MgCd2Zn2S5 (space group R3m)
functional: GGA-PBE
E_form: -0.85 eV per atom

aluminum telluride (Al2Te3) (space group P6_1)
functional: PBE0@PBE
theoretical smallest valence-to-conduction band gap at the same k-point: 2.858 eV
lab value: Al2Te3 (wurtzite, P63mc): optical gap 2.2 eV (300 K)

V2CrAu (space group P4/mmm)
functional: GGA-PBEsol
N(E) within ~0.2 eV of EF: 1.072 states/eV per atom
mean carrier speed at the Fermi energy: 2.671 10⁵ m/s

Mg2Cd2SeTe3 (space group Amm2), uniaxially strained by +2% along [001]
functional: HSE
theoretical band gap Eg: 1.90 eV

K2Ca2AsSb (space group P4mm)
functional: GGA-PBE
theoretical smallest valence-to-conduction band gap at the same k-point: 1.429 eV

Al2ScN3 (space group P3m1), uniaxially strained by +1.5% along [1-100]
functional: PET-MAD-S 1.6 (machine-learned potential)
strain energy Es: 1.834 meV/atom
uniaxial stress (tension positive): 3.413 GPa

VTaO4 (space group I-4m2), ε_biax = -1% in the (110) plane
functional: MACE-MPA-0 (machine-learned potential)
atomic volume: 12.7 Å^3/atom

SnSi3C4 (space group Amm2), +1.5% uniaxial strain along [001]
functional: GGA-PBE
a: 3.206 angstrom
b: 6.431 angstrom
unit-cell edge length c: 9.269 angstrom
D_calc: 4.362 g/cc
average nearest-neighbor distance: 1.929 angstrom
shortest center-to-vertex distance in the Si coordination polyhedron: 1.858 angstrom

Co3PtSi4 (space group R3)
functional: GFN1-xTB (tight binding)
elastic constant C44: 57.01 GPa
isotropic Poisson ratio (VRH): 0.346
longitudinal wave velocity of the polycrystalline aggregate: 5.152 km s⁻¹
vt (polycrystal): 2.498 km s⁻¹
elastic-constant Debye temperature TD: 359.4 K

Sb2S3, sheet
functional: HSEsol
theoretical band gap Eg: 1.72 eV

fcc platinum
functional: GGA-PBEsol
elastic constant C44: 77.91 GPa
isotropic Poisson ratio (VRH): 0.395
longitudinal wave velocity of the polycrystalline aggregate: 4.180 km s⁻¹
vt (polycrystal): 1.742 km s⁻¹
elastic-constant Debye temperature TD: 237.8 K
lab value: C44 76.5 GPa (single crystal, 300 K), Poisson's ratio 0.39 (fcc, 293 K), longitudinal speed of sound 3.96 km/s (298 K), transverse speed of sound 1730 m/s, or 1.73 km/s (293 K), Debye temperature 240 K (low-temperature value)

Ge2Bi2Te5 (space group Cm)
functional: GGA-PBEsol
atomic volume: 32.5 Å^3/atom

Pb2HfTiO6 (space group I4/m), ε_biax = +0.8% in the (001) plane
functional: PET-MAD-S 1.6+D3(BJ) (machine-learned potential)
atomic volume: 13.0 Å^3/atom

silver (Ag) (space group Fm-3m)
functional: GGA-PBE
K0: 91 GPa
lab value: bulk modulus 103.6 GPa (fcc, 298 K)

HfZrNbN3 (space group I4mm), ε_biax = +1% in the (001) plane
functional: r²SCAN
N(E) within ~0.2 eV of EF: 0.349 states/eV per atom
strain energy Es: 4.731 meV/atom
average in-plane stress (tensile positive): 6.557 GPa

YSi2TaO8 (space group I-4m2)
functional: GGA-PBEsol
elastic-constant Debye temperature TD: 620.8 K

ScAlN2 (space group P3m1)
functional: HSE
theoretical band gap Eg: 4.39 eV

TaVS5 (space group Pm), P = 6 GPa
functional: GGA-PBEsol
a: 4.522 angstrom
b: 3.702 angstrom
unit-cell edge length c: 7.319 angstrom
D_calc: 5.322 g/cc
average nearest-neighbor distance: 2.286 angstrom
shortest center-to-vertex distance in the S coordination polyhedron: 2.233 angstrom

As2Te2S (space group R3m)
functional: PBE+D3(BJ)
remark: doubtful: the gap is so narrow that the bands may be inverted
hole effective mass (harmonic mean over directions): 0.046 m_e

AlB2-type niobium diboride (space group P6/mmm), uniaxially strained by +0.5% along [1-100]
functional: r²SCAN
a: 3.113 angstrom
unit-cell edge length c: 3.316 angstrom
D_calc: 6.851 g/cc
average nearest-neighbor distance: 2.009 angstrom
shortest center-to-vertex distance in the B coordination polyhedron: 1.792 angstrom
longest B–neighbour distance in the first coordination sphere: 1.800 angstrom
lab value: unstrained NbB2 (AlB2-type hexagonal, P6/mmm): a = 3.111, c = 3.267 Å (ceramic, X-ray diffraction); unstrained NbB2 (ε, hexagonal, P6/mmm): density 7 g/cm³ (theoretical density from lattice)

BaHfAl4 (space group F-43m), ε_biax = -1% in the (111) plane
functional: GGA-PBE
atomic volume: 21.0 Å^3/atom

ZnCu2 (space group I4/mmm)
functional: revPBE
N(E) within ~0.2 eV of EF: 0.304 states/eV per atom
mean carrier speed at the Fermi energy: 10.79 10⁵ m/s

NiFe (space group P4mm), initial space group P4mm
functional: optB88-vdW
N(E) within ~0.2 eV of EF: 0.779 states/eV per atom
spin polarization P close to the Fermi level: -42.80 %
highest spin moment of any atom: 2.612 μ_B
lab value: Fe0.5Ni0.5 (alloy, Fm-3m): ordered moment 2.54 μB (single crystal, for Fe, 300 K, disordered, neutron scattering)

2H-WSe2 (space group P63/mmc), +3.6% biaxial strain in the (0001) plane
functional: r2SCAN+rVV10
atomic volume: 21.9 Å^3/atom
lab value: unstrained WSe2 (P63/mmc): volume 20.26 Å³/atom (diffraction)